Computed values

formula; space group; system; theory; remark; result; observed
monoclinic Ca₃CoC₄; C2/m; -; PBEsol; -; ΘD (elastic) 442.4 K; -
tetragonal PuGa; I4/mmm; +2.25% uniaxial strain along [110]; LDA; doubtful: it relaxed to a cell whose proportions differ from the given one's by over 8%; magnetic moment per atom 2.52 Bohr magnetons per atom; -
In3AlAs2Sb2; P-4m2; -; HSE06; -; "mass per unit volume 5.302 g/cm³; average distance from each atom to its closest neighbor 2.661 angstrom; lattice parameter a 4.393 angstrom; c-axis lattice parameter 12.41 angstrom; mean bond length between the As site and its 4 nearest neighbours 2.600 angstrom"; -
SrCaFePbO6; F-43m; -; HSE06; -; calculated band gap 0.00 eV; -
rhombohedral CdIn₂SiO₆; R3; +1.5% uniaxial strain along [0001]; r2SCAN; -; CBM effective mass 0.22 mₑ; -
tetragonal Ru₅CoNi₂; I4/mmm; at 8 GPa; r2SCAN; -; "lattice parameter a 5.187 angstrom; c-axis lattice parameter 7.281 angstrom; mass per unit volume 11.56 g/cm³; average distance from each atom to its closest neighbor 2.584 angstrom; shortest Ni–neighbor distance in the first coordination shell 2.584 angstrom; longest center-to-vertex distance in the Ni coordination polyhedron 2.593 angstrom"; -
rhombohedral MgCd₃S₄; R3̄m; -; PBEsol; -; "Hill shear modulus 40.68 GPa; Young's modulus (Voigt–Reuss–Hill average) 104.9 GPa; elastic constant C11 136.9 GPa; elastic constant C12 54.23 GPa; elastic constant C13 57.98 GPa"; -
monoclinic HfSnSe₂Te₂; C2/m; -; rev-vdW-DF2; -; cell volume per atom 28.7 Å^3/atom; -
tetragonal TaNiCo₂; P4/mmm; -; PBEsol; doubtful; "density of states within about 0.2 eV of the Fermi energy 0.648 states/eV per atom; spin polarization near the Fermi level -51.81 %"; -
hexagonal MgSiB₄; P6/mmm; -; mBEEF; -; calculated band gap 0.00 eV; -
monoclinic SnCdSSe; P2/m; -; MS-B86bl; -; E_form -0.34 eV/atom; -
FeNi3; I4/mmm; on the lattice of FePd3; PBEsol; -; orbital magnetic moment of the most magnetic element 0.077 μ_B; -
tetragonal ScMnAsO; P4/nmm; spins up-up-down-down; HSE03; -; calculated band gap 0.00 eV; -
L12 TiPd3; Pm-3m; -1% biaxial strain in the (111) plane; optPBE-vdW; -; cell volume per atom 15.0 Å^3/atom; unstrained TiPd3 (Pm-3m): volume = 13.94 Å³/atom (diffraction)
rhombohedral HgTl₄P₄Te; R3m; -; MS0; -; E_form 0.13 eV/atom; -
hexagonal CsTiI₃; P6₃/mmc; +2% biaxial strain in the (10-10) plane; PBEsol; -; "density of states within about 0.2 eV of the Fermi energy 0.890 states/eV per atom; spin polarization near the Fermi level 83.89 %; highest spin moment of any atom 1.069 μ_B; energy relative to the unstrained structure 3.028 meV per atom; avg. in-plane stress (+ = tension) 0.517 GPa"; -
triclinic NbV₃O₁₀; P1; at 1.5 GPa; PBEsol; -; cell volume per atom 12.3 Å^3/atom; -
Ni2CuSn; Fm-3m; -3% biaxial strain in the (111) plane; HSE06; -; calculated band gap 0.00 eV; -
tetragonal SrHfS₃; I4/mcm; -; HSE06; -; calculated band gap 2.05 eV; -
triclinic C₃₁H₁₆Br₂N₉; P1̄; at 1.5 GPa; r2SCAN+D3(BJ); without LO-TO splitting; highest phonon wavenumber at q = 0 (without LO–TO splitting) 3294 cm^-1; -
cubic Mn₃Ir; Pm3̄n; -; MACE-MPA-0 (machine-learned potential); "not the ground state; without LO-TO splitting"; highest phonon wavenumber at q = 0 (without LO–TO splitting) 263 cm^-1; -
HgN4H8Cl2; C2/m; on the lattice of ZnN4H8Cl2; PBEsol; -; calculated minimum direct energy gap 2.868 eV; -
tetragonal ScAu₆Zn; P4/mmm; -; PBEsol; -; K0 149 GPa; -
La2GeI2; R-3m; at 6 GPa; rev-vdW-DF2; -; volumetric strain -13.71 %; -